B2 IrAl (Pm-3m): theory against experiment

### Melting point
| source | value | notes |
|---|---|---|
| r2SCAN | 2618 K | calculated |
| experiment | 2393 K | phase-diagram study by thermal analysis |

### Lattice constant a
| source | value | notes |
|---|---|---|
| HSE06 | 2.983 Å | calculated |
| OFR2 | 2.989 Å | calculated |
| PBE+D3 | 2.986 Å | calculated |
| SCAN | 2.969 Å | calculated |
| HSE06+D3 | 2.948 Å | calculated |
| vdW-DF-cx | 2.996 Å | calculated |
| PBE | 3.016 Å | calculated |
| PBEsol | 2.991 Å | calculated |
| r²SCAN+rVV10 | 2.986 Å | calculated |
| r²SCANh | 2.984 Å | calculated |
| r2SCAN | 2.994 Å | calculated |
| LDA | 2.978 Å | calculated |
| PBE0 | 2.984 Å | calculated |
| rev-vdW-DF2 | 3.004 Å | calculated |
| experiment | 2.987 Å | B2, Ir-rich, nominal 49 at.% Al, powder metallurgy alloy, XRD |
| experiment | 2.977 Å | B2 |
| experiment | 2.988 Å | B2, Ir-rich, nominal 49 at.% Al, ingot alloy, XRD |

### Formation energy
| source | value | notes |
|---|---|---|
| LDA | -0.965 eV/atom | calculated |
| HSEsol | -1.17 eV/atom | calculated |
| PET-MAD-S 1.6 (machine-learned potential) | -1.045 eV/atom | calculated |
| rVV10 | -0.895 eV/atom | calculated |
| revPBE | -0.924 eV/atom | calculated |
| PBEsol | -0.926 eV/atom | calculated |
| r²SCAN+D3 | -1.055 eV/atom | calculated |
| PBE | -0.927 eV/atom | calculated |
| PBE0 | -1.217 eV/atom | calculated |
| B3LYP | -1.207 eV/atom | calculated |
| optB86b-vdW | -0.93 eV/atom | calculated |
| r2SCAN | -1.037 eV/atom | calculated |
| PET-OMat-S (machine-learned potential) | -0.955 eV/atom | calculated |
| HSE06 | -1.17 eV/atom | calculated |
| experiment | -185.5 kJ/mol, or -0.9613 eV/atom | formation enthalpy, powder, direct synthesis calorimetry |